Computed values

| Compound | Space group | Case | Functional | Remark | Result | lab value |
|---|---|---|---|---|---|---|
| Ti4NiGaN2 | P-6m2 | Cd substituting for Ga, 1 in 4 | PET-OMat-S (machine-learned potential) | - | energy of substitution 1.2 eV | - |
| InSn3Se4 | P4/mmm | (110) surface plane, 14.8 Å thin film | HSE06 | doubtful: the k-mesh, or the interpolation on it, may be too coarse | electronic DOS in a window of about ±0.2 eV centered on the Fermi energy 0.192 states/eV per atom | - |
| ilmenite-type MgGeO3 | - | ruthenium-on-magnesium substitution, 1-in-8 replacement | DD-RSH-CAM | - | computed maximum gap around the Fermi energy 5.084 eV; computed HOMO-LUMO gap 5.084 eV | undoped MgGeO3 (Pbca): optical gap = 5.68 eV (polycrystal, 295 K, diffuse reflectance) |
| La2Pt6PdB | R-3m | - | rMS-RPBEl | - | electronic DOS in a window of about ±0.4 eV centered on the Fermi energy 0.538 states/eV per atom | - |
| AsP | C2/m | sheet, 5 layers | mBEEF | - | E_vac − EF 4.5 eV | - |
| ZrTe | P-6m2 | Ag substituting for Zr, 1 in 18 | HSE06 | - | electronic DOS in a window of about ±0.4 eV centered on the Fermi energy 0.268 states/eV per atom | - |
| WCu4Al3 | P4/mmm | (110) surface plane, 9.7 Å thin film | AM05 | doubtful | electronic DOS in a window of about ±0.2 eV centered on the Fermi energy 0.272 states/eV per atom | - |
| Ca4MgGa3 | P4/mmm | germanium-on-gallium substitution (site 1 of 3), 1-in-12 replacement | PBEsol | - | electronic DOS in a window of about ±0.4 eV centered on the Fermi energy 0.477 states/eV per atom | - |
| YScN2 | I4_1/amd | (001) surface plane, 9.3 Å thin film | r2SCAN | - | computed direct band gap 0.576 eV | - |
| CaCu3Si2Ge2O12 | C2/m | - | PBEsol | doubtful | directional harmonic mean hole mass ⟨1/mh*⟩⁻¹ 5.674 m_0 | - |
| FrLuS2 | R-3m | (11-20) surface, 6.0 Å film | PBEsol | - | E_surf 0.6 J m-2 | - |
| ScTi2N2 | Immm | (010) surface plane, 8.2 Å thin film | MS1 | - | electronic DOS in a window of about ±0.2 eV centered on the Fermi energy 0.586 states/eV per atom | - |
| wurtzite-stannite Cu2CdSiS4 | - | tellurium-on-sulfur substitution (site 2 of 3), 1-in-16 replacement | r2SCAN+D3(BJ) | - | computed maximum gap around the Fermi energy 1.298 eV; computed HOMO-LUMO gap 1.298 eV | undoped Cu2CdSiS4 (orthorhombic, Pmn21): band gap = 2.45 eV |
| tetragonal AgInSe2 | - | tungsten-on-indium substitution, 1-in-8 replacement | PBEsol | doubtful | total magnetic moment per cell 1.074 μB; maximum local spin moment 0.588 μB | - |
| Hf2PtSe4Te2 | Cm | - | PET-MAD-S 1.6+D3(BJ) (machine-learned potential) | without LO-TO splitting | highest phonon wavenumber at q = 0 (without LO–TO splitting) 232 cm-1 | - |
| delafossite AgAlO2 | R-3m | Mo substituting for Al, 1 in 7 | TASK | - | total magnetic moment per cell 3 μB; maximum local spin moment 2.508 μB | - |
| GeSe2 | Fdd2 | rhenium-on-germanium substitution (site 1 of 2), 1-in-12 replacement | DD-RSH-CAM | - | computed maximum gap around the Fermi energy 1.759 eV; computed HOMO-LUMO gap 1.759 eV; total magnetic moment per cell 1 μB; maximum local spin moment 0.708 μB | undoped GeSe2 (amorphous): optical gap = 2.25 eV |
| CsRbAuP | Amm2 | - | GW (G₀W₀@r2SCAN) | - | computed maximum gap around the Fermi energy 1.354 eV; computed HOMO-LUMO gap 1.354 eV | - |
| Ti5CrRh4 | P4/mmm | - | r2SCAN | - | volume 15 Å^3/atom | - |
| Ti2VSn | P4/mmm | (110) surface plane, 7.0 Å thin film | HSE03 | - | electronic DOS in a window of about ±0.2 eV centered on the Fermi energy 0.841 states/eV per atom | - |
| Mg6Sn5Bi | Immm | (001) surface plane, 7.2 Å thin film | r2SCAN | doubtful | electronic DOS in a window of about ±0.2 eV centered on the Fermi energy 0.394 states/eV per atom | - |
| Fe5Ga2Si | I4/mmm | - | PBEsol | - | elastic stiffness constant C13 175.6 GPa; elastic stiffness constant C33 335.8 GPa; elastic stiffness constant C44 155.9 GPa; maximum local spin moment 2.143 μB; Hill-averaged Poisson ratio 0.278 | - |
| PtNiPb2O6 | R3 | neutral Pb vacancy (site 1 of 2), 40-atom cell, from the pure elements | r2SCAN | not the ground state | E_form 3.5 eV | - |
| TaCo2Ni | R-3m | - | EAM (force field) | - | minimum optical phonon frequency ω_min at the Γ point (imaginary modes negative) 95.05 cm-1 | - |
| TiWPt2Al4 | Pmm2 | - | AM05 | - | electronic DOS in a window of about ±0.4 eV centered on the Fermi energy 0.562 states/eV per atom | - |
| Ni5Ge3 | P6_3/mcm | - | HSE06 | - | electronic DOS in a window of about ±0.4 eV centered on the Fermi energy 0.257 states/eV per atom | - |
| Pt2Al3 | P-3m1 | Sc substituting for Pt, 1 in 18 | HSE06 | doubtful: it includes the strain energy of another functional's geometry | energy of substitution 4.0 eV | - |
| Zr2V3Pt | P6_3/mmc | neutral platinum on the zirconium site, 36-atom cell, μi = μi(pure element) | PBEsol | - | E_form 0.0 eV | - |
| monoclinic NiWO4 | - | (010) surface plane, 5.6 Å thin film | PBEsol | not the ground state | ionisation energy 7.2 eV | - |
| Sr2Zn3Ga4Ge | P-4m2 | neutral Sr-on-Zn antisite (4-fold site), 30-atom cell, from the pure elements | PBEsol | - | E_form 1.1 eV | - |
| TiAl2 | I41/amd | Ag substituting for Ti, 1 in 8 | HSE06 | - | energy of substitution 1.8 eV | - |
| Sr6RhPt | P-31c | - | HSE06 | - | electronic DOS in a window of about ±0.4 eV centered on the Fermi energy 0.524 states/eV per atom | - |